Calculations on FeCoNi [P3m1] with DFT-PBEsol yield a volume of 10.7 Å³/atom.
With MACE-MPA-0+D3(BJ) (machine-learned potential), we obtain for GaInO3 [R-3] a volume of 11.3 Å³/atom. In experiments on GaInO3 (P63/mmc), the volume is 11.42 Å³/atom (diffraction).
With PET-MAD-S 1.6 (machine-learned potential), we obtain for cubic perovskite barium titanate a volume of 12.7 Å³/atom. Measurements on it find a volume of 12.89 Å³/atom (diffraction).
Calculations on Ag2BiNbO6 [R3] with DFT-PBE yield a volume of 14.4 Å³/atom.
With PET-OMAD-S+D3(BJ) (machine-learned potential), we obtain for Cu3TaSe2S2 [Cmm2] a volume of 19.6 Å³/atom.
Calculations on Au3AlGa2Te6 [Cm] with DFT-PBEsol yield a volume of 30.2 Å³/atom.
With DFT-r2SCAN, we obtain for SnSiO4 [C2221] a volume of 16.1 Å³/atom.
With DFT-PBE, we obtain for ordered In1.25Ga0.75O3 [P1] a volume of 11.6 Å³/atom.
With DFT-r2SCAN, we obtain for rock salt yttrium antimonide [Fm-3m] a volume of 29.9 Å³/atom. Experiment gives it a volume of 29.28 Å³/atom (diffraction).
With DFT-r2SCAN, we obtain for Zn3Al2N4 [C2/c] a volume of 13.8 Å³/atom.
With DFT-PBEsol, we obtain for Ag [Fm-3m] a volume of 16.7 Å³/atom. When Ag (Fm-3m) is measured, the volume is 17.06 Å³/atom (diffraction).
With PET-OMAD-S (machine-learned potential), we obtain for monoclinic HfO2 [P21/c] a volume of 11.3 Å³/atom. As measured, it has a volume of 11.53 Å³/atom (diffraction).
Calculations on MgY2Ge2 [P4/mbm] with PET-MAD-S 1.6 (machine-learned potential) yield a volume of 22.4 Å³/atom.
Calculations on Zr2TiSnN4Cl4 [Fmm2] with PBE+D3(BJ) yield a volume of 19.0 Å³/atom.
With PET-OMat-S (machine-learned potential), we obtain for brannerite-type CdV2O6 [C2/m] a volume of 12.5 Å³/atom. As measured, it has a volume of 12.01 Å³/atom (diffraction).
Calculations on Mg6S3Te2Se [P31m] with DFT-PBE yield a volume of 27.1 Å³/atom.
Calculations on Cs2Li2Br3Cl [P4mm] with DFT-r2SCAN yield a volume of 32.5 Å³/atom.
Calculations on 3R-CuRhO2 with DFT-PBEsol yield a volume of 11.7 Å³/atom. When CuRhO2 (R-3m) is measured, the volume is 11.71 Å³/atom (diffraction).
With SevenNet-0 (machine-learned potential), we obtain for SrTiO3 [P4mm] a volume of 12.4 Å³/atom. In the lab, SrTiO3 (Pm-3m) shows a volume of 11.85 Å³/atom (diffraction).
Calculations on Mg3Bi [Pm-3m] with PET-MAD-S 1.6 (machine-learned potential) yield a volume of 23.9 Å³/atom.
Calculations on Ga3AsP2O12 [C2] with MACE-MPA-0 (machine-learned potential) yield a volume of 14.2 Å³/atom.
With DFT-PBE, we obtain for zinc metagermanate ilmenite a volume of 10.3 Å³/atom.
Calculations on GaVC2 [R3m] with MACE-MPA-0 (machine-learned potential) yield a volume of 12.0 Å³/atom.
Calculations on BaPbSr2Ti4O12 [P4/mmm] with DFT-r2SCAN yield a volume of 12.2 Å³/atom.